Simulation summary

Task: estimate the PET-OMat-S (machine-learned potential) result for trigonal Ge7C in P3m1.
Answer: G_Hill 43.49 GPa, modulus of elasticity (Hill average) 107.0 GPa, elastic tensor component C11 121.1 GPa, elastic tensor component C12 44.84 GPa, elastic tensor component C13 25.13 GPa and elastic tensor component C33 163.7 GPa

Q: What does GFN1-xTB (tight binding) give for alpha-Ti in P63/mmc?
A: The G_Hill is 55.89 GPa, the modulus of elasticity (Hill average) is 149.4 GPa, the elastic tensor component C11 is 242.5 GPa, the elastic tensor component C12 is 119.0 GPa, the elastic tensor component C13 is 106.1 GPa and the elastic tensor component C33 is 227.6 GPa.
Experimentally, it has a shear modulus of 43.8 GPa (293 K, isotropic aggregate), a Young's modulus of 116.9 GPa (298 K, ultrasonic sound velocities), a C11 of 162 GPa (hcp, single crystal), a C12 of 92 GPa (hcp), a C13 of 69 GPa (α, hexagonal close-packed, single crystal, 298 K, adiabatic) and a C33 of 181 GPa (hcp).

Task: estimate the PET-OMat-S (machine-learned potential) result for trigonal Al3PAsSb in P3m1.
Answer: G_Hill 34.41 GPa, modulus of elasticity (Hill average) 87.13 GPa, elastic tensor component C11 110.4 GPa, elastic tensor component C12 36.68 GPa, elastic tensor component C13 34.70 GPa and elastic tensor component C33 126.5 GPa

Q: What does PET-OMAD-S+D3(BJ) (machine-learned potential) give for cubic lithium sulfide (Li2S) in Fm-3m (in the unit cell of Li2Se)?
A: The G_Hill is 25.05 GPa, the modulus of elasticity (Hill average) is 57.01 GPa, the elastic tensor component C11 is 62.24 GPa, the elastic tensor component C12 is 8.25 GPa, the elastic tensor component C44 is 23.83 GPa and the νH is 0.138.

Task: estimate the PET-OMAD-S (machine-learned potential) result for monoclinic ordered AlP0.25As0.75 in Cc.
Answer: G_Hill 37.27 GPa, modulus of elasticity (Hill average) 95.14 GPa, highest phonon frequency at q = 0 for the cell used in the calculation 408.5 1/cm and relative energy vs. the Cm ordering with 42% heteroatomic pairs 0.038 meV atom⁻¹

Task: estimate the PET-OMat-S+D3(BJ) (machine-learned potential) result for trigonal ordered GaP0.5As0.5 in P3m1.
Answer: G_Hill 43.02 GPa, modulus of elasticity (Hill average) 107.8 GPa, elastic tensor component C11 137.2 GPa, elastic tensor component C12 51.82 GPa, elastic tensor component C13 29.34 GPa and elastic tensor component C33 160.3 GPa

Q: What does MACE-MPA-0 (machine-learned potential) give for Mn3Co3In2N2 in Pmmm?
A: The G_Hill is 77.96 GPa and the modulus of elasticity (Hill average) is 198.7 GPa.

Task: estimate the PET-MAD-S 1.6 (machine-learned potential) result for rhombohedral Ga4BAs2Sb3 in R3m.
Answer: G_Hill 39.68 GPa, modulus of elasticity (Hill average) 98.03 GPa, elastic tensor component C11 117.0 GPa, elastic tensor component C12 33.56 GPa, elastic tensor component C13 29.14 GPa and elastic tensor component C33 138.6 GPa

Q: What does SevenNet-l3i5 (machine-learned potential) give for trigonal Pb4Si3C in P3m1?
A: The G_Hill is 11.84 GPa, the modulus of elasticity (Hill average) is 32.77 GPa, the elastic tensor component C11 is 70.83 GPa, the elastic tensor component C12 is 39.90 GPa, the elastic tensor component C13 is 33.97 GPa and the elastic tensor component C33 is 65.21 GPa.

Task: estimate the SevenNet-0 (machine-learned potential) result for monoclinic In5AlSb6 in Cm.
Answer: G_Hill 12.72 GPa, modulus of elasticity (Hill average) 34.44 GPa, νH 0.353, Vickers hardness (empirical model) 1.921 GPa, longitudinal acoustic velocity (polycrystalline average) 3.286 km/s and polycrystalline transverse sound velocity 1.564 km/s

Task: estimate the MACE-MPA-0 (machine-learned potential) result for orthorhombic SnPb3Ge4 in Pmm2.
Answer: G_Hill 12.68 GPa and modulus of elasticity (Hill average) 33.66 GPa

Task: estimate the Stillinger-Weber (force field) result for trigonal Hg3STe2 in P3m1.
Answer: G_Hill 16.11 GPa, modulus of elasticity (Hill average) 43.53 GPa, elastic tensor component C11 71.83 GPa, elastic tensor component C12 38.49 GPa, elastic tensor component C13 35.51 GPa and elastic tensor component C33 76.10 GPa

Q: What does MACE-MPA-0 (machine-learned potential) give for hexagonal CeYIr6B4 in P6/mmm?
A: The G_Hill is 118.9 GPa, the modulus of elasticity (Hill average) is 307.3 GPa, the elastic tensor component C11 is 435.1 GPa, the elastic tensor component C12 is 144.5 GPa, the elastic tensor component C13 is 191.3 GPa and the elastic tensor component C33 is 313.4 GPa.

Task: estimate the PET-MAD-S 1.6 (machine-learned potential) result for ScTiCN in R3m.
Answer: G_Hill 173.7 GPa, modulus of elasticity (Hill average) 412.6 GPa, elastic tensor component C11 448.9 GPa, elastic tensor component C12 107.1 GPa, elastic tensor component C13 99.38 GPa and elastic tensor component C33 472.2 GPa

Q: What does SevenNet-l3i5+D3(BJ) (machine-learned potential) give for Na3HfF8 in Cmcm?
A: The G_Hill is 13.51 GPa, the modulus of elasticity (Hill average) is 35.16 GPa, the νH is 0.301, the longitudinal acoustic velocity (polycrystalline average) is 3.620 km/s, the polycrystalline transverse sound velocity is 1.931 km/s and the elastic-constant Debye temperature TD is 259.0 K.

Task: estimate the rVV10 result for rhombohedral cadmium iodide (CdI2) in R-3m.
Answer: G_Hill 8.85 GPa, modulus of elasticity (Hill average) 23.20 GPa, elastic tensor component C11 41.66 GPa, elastic tensor component C12 17.28 GPa and elastic tensor component C13 11.39 GPa
Measurements on CdI2 (CdI2 type, P-3m1) find a shear modulus of 8.51 GPa (298 K, Hill average of single-crystal elastic constants, Brillouin scattering).